{"formula": "WAs2", "sg": "C2/m", "case": "Sb substituting for As (8-fold site), 1 in 24", "xc": "PET-MAD-S 1.6 (machine-learned potential)", "ΔE_sub [eV]": 0.59}
{"formula": "WMo4S10", "sg": "Cm, no. 8", "case": "2D slab, 2-layer slab", "xc": "rVV10", "remark": "doubtful", "E_vac − E_VBM [eV]": 5.60}
{"formula": "Y3NiGa3Si2", "sg": "P-62m, no. 189", "xc": "PET-OMat-S (machine-learned potential)", "volume per atom [Å³/atom]": 18.9}
{"formula": "FeCo2B4", "sg": "Immm, no. 71", "xc": "HISS", "average DOS within approximately ±0.4 eV of the Fermi level [states/eV per atom]": 0.149, "spin polarization ratio near the Fermi energy [%]": 7.10, "maximum local spin moment [μ_B]": 2.893}
{"formula": "Sc4C3", "sg": "I-43d, no. 220", "case": "In incorporated on the Sc sublattice (In_{Sc}), 1 out of 16", "xc": "r2SCAN+rVV10", "computed widest band gap in the vicinity of the Fermi level [eV]": 0.591, "computed HOMO-LUMO energy gap ΔEHL [eV]": 0.591}
{"formula": "IrP2", "sg": "P2_1/c, no. 14", "xc": "DFT-PBEsol", "median photon energy of the optical transitions [eV]": 4.164}
{"formula": "Sc2AuAg3", "sg": "P4mm", "case": "Ga substituting for Au, 1 in 4", "xc": "DFT (r2SCAN)", "a-axis length [angstrom]": 3.531, "length of lattice vector c [angstrom]": 8.880, "⟨dNN⟩ (dopant site, 10-fold coordination) [angstrom]": 2.902, "change in average atomic volume [%]": -0.164}
{"formula": "Cu2CdSiS4", "sg": "Pmn21", "case": "Zn substituting for Cd, 1 in 4", "xc": "DSH", "computed widest band gap in the vicinity of the Fermi level [eV]": 3.013, "computed HOMO-LUMO energy gap ΔEHL [eV]": 3.013, "observed": "undoped Cu2CdSiS4 (Pmn21): band gap 2.52 eV (powder, UV/Vis/NIR diffuse reflectance)"}
{"formula": "Ti5Ru6Sb", "sg": "Immm", "xc": "r2SCAN+SOC", "remark": "doubtful: it includes the strain energy of another functional's geometry", "formation enthalpy [eV/atom]": -0.75}
{"formula": "TiS3", "sg": "P2_1/m, no. 11", "case": "In incorporated on the S sublattice (In_{S}) (site 1 of 3), 1 out of 24", "xc": "rVV10", "computed widest band gap in the vicinity of the Fermi level [eV]": 0.425, "computed HOMO-LUMO energy gap ΔEHL [eV]": 0.000, "observed": "undoped TiS3 (P21/m): band gap 1.07 eV (optical absorption)"}
{"formula": "CdZn2SSe2", "sg": "I-4m2, no. 119", "case": "(100) facet, 8.0 Å slab", "xc": "DFT (LDA)", "E_vac − E_VBM [eV]": 5.79}
{"formula": "MgCdHg2Te4", "sg": "P4mm", "xc": "hybrid DFT (HSE06)", "computed Eg [eV]": 0.00}
{"formula": "Hf2TiMoN2", "sg": "Amm2, no. 38", "case": "B incorporated on the N sublattice (B_{N}) (next to 4 Hf, 1 Mo and 1 Ti), 1 out of 8", "xc": "hybrid DFT (HSE06)", "ΔE_sub [eV]": 2.34}
{"formula": "RhPtGe2", "sg": "Pmn2_1, no. 31", "case": "(010) facet, 11.1 Å slab", "xc": "DFT (r2SCAN)", "WF [eV]": 4.80}
{"formula": "SnTe2", "sg": "P-3m1, no. 164", "case": "(0001) facet, 11.3 Å slab", "xc": "rev-vdW-DF2", "WF [eV]": 5.15}
{"formula": "BeTl2GeTe4", "sg": "I-42m, no. 121", "case": "(001) facet, 6.5 Å slab", "xc": "DFT (r2SCAN)", "CBM depth below vacuum [eV]": 4.41}